Simulation summary

formula; symmetry; case; method; remark; result; measured
Sn₂Zn₃CuPt; P6₃/mmc; tin-site bismuth, substitution level 1/12; LDA; -; density of states N(E) averaged over approximately EF ± 0.4 eV 0.275 states/eV per atom; -
Pt₅PdW₂; C222; -; HSE06; doubtful: it includes the strain energy of another functional's geometry; E_form -0.27 eV/atom; -
Co2Pt5Ni5; C2/m; neutral N interstitial, 36-atom cell; r2SCAN; -; max. displacement of host atoms 0.164 Å; -
(111) In₂Ni₆C surface; Fm-3m; d_slab = 8.6 Å; HSE06; -; E_vac − EF 4.84 eV; -
CoCa₂C; I-42d; calcium-site titanium, substitution level 1/12; HSE06; -; substitutional energy 0.41 eV; -
VTlCs₂F₆; -; (110)-oriented film, thickness ~13 Å, Br replacing the outermost F atoms; r2SCAN; -; IP 5.15 eV; -
Ba4Mg3Ag; P4/mmm; (110) surface, 5.9 Å film; r2SCAN; -; E_vac − EF 2.31 eV; -
(100) IrSr₂O₃ surface; Immm; d_slab = 3.6 Å; vdW-DF-cx; -; density of states N(E) averaged over approximately EF ± 0.2 eV 0.280 states/eV per atom; -
(010) Ag₃SF₂ surface; Immm; d_slab = 9.8 Å; PET-MAD-S 1.6 (machine-learned potential); -; E_surf 0.43 J m⁻²; -
V₃TaTi₄Si₈; Pmm2; neutral missing titanium atom (site 3 of 4), 32-site supercell, all Δμ = 0 relative to the elemental phases; HSE06; doubtful: it includes the strain energy of another functional's geometry; energy of formation 2.12 eV; -
Cr₄MoNb; F-43m; -; GAM; -; density of states N(E) averaged over approximately EF ± 0.4 eV 1.352 states/eV per atom; -
Li4RuH6; R-3c; neutral Li vacancy (6-fold site), 44-atom cell; PBEsol; -; "calculated largest energy gap near the Fermi level 1.683 eV; calculated energy gap between occupied and unoccupied states 0.275 eV"; -
(010) α-IrLi₂O₃ surface; -; d_slab = 12.6 Å; r2SCAN+rVV10; -; E_surf 2.89 J m⁻²; -
SnZn₅Ca₅Li; Imm2; -; PBEsol; -; θD from the mean sound velocity 259.1 K; -
InPd₃Hf₂; P-3m1; indium-site magnesium, substitution level 1/6; r2SCAN; -; substitutional energy 0.09 eV; -
(001) B19 RhMo surface; -; d_slab = 14.3 Å; HISS; -; E_vac − EF 4.76 eV; -
Ta4Pt4SiGe3; Cm; -; PBEsol; -; "longitudinal sound velocity vl (polycrystalline) 4.509 km/s; speed of sound (shear waves, polycrystal) 2.289 km/s; θD from the mean sound velocity 304.9 K"; -
(10-10) Al₃Au₂RhHf₃ surface; P-62m; d_slab = 11.5 Å; vdW-DF-cx; -; density of states N(E) averaged over approximately EF ± 0.2 eV 0.545 states/eV per atom; -
(100) In₅Ti₂ surface; P4/mbm; d_slab = 9.9 Å; v2-sregTM; -; calculated band gap 0.00 eV; bulk In5Ti2 (P4/mbm): band gap 0 eV (metallic, no gap)
(110) AlAg₄ surface; I4/m; d_slab = 4.5 Å; SevenNet-l3i5 (machine-learned potential); -; E_surf 1.10 J m⁻²; -
Ga₅InSb₆; P3m1; neutral missing antimony atom (site 1 of 6), 36-site supercell, all Δμ = 0 relative to the elemental phases; LDA; doubtful: it includes the strain energy of another functional's geometry; energy of formation 3.11 eV; -
(11-20) AlZnPdBa surface; R3m; d_slab = 8.7 Å; LDA; doubtful: it includes the strain energy of another functional's geometry; E_surf 0.98 J m⁻²; -
Ag2PdSnF8; P-1; (110) surface, 3.7 Å film; PBEsol; -; CBM depth below vacuum 5.37 eV; -
Hf2ZrTiSe8; P2; sheet, 2 layers; r2SCAN+D3(BJ); -; "nearest-neighbor distance averaged over all atoms 2.613 Å; thickness between the outermost atoms 9.332 Å; average interlayer distance d 6.169 Å"; -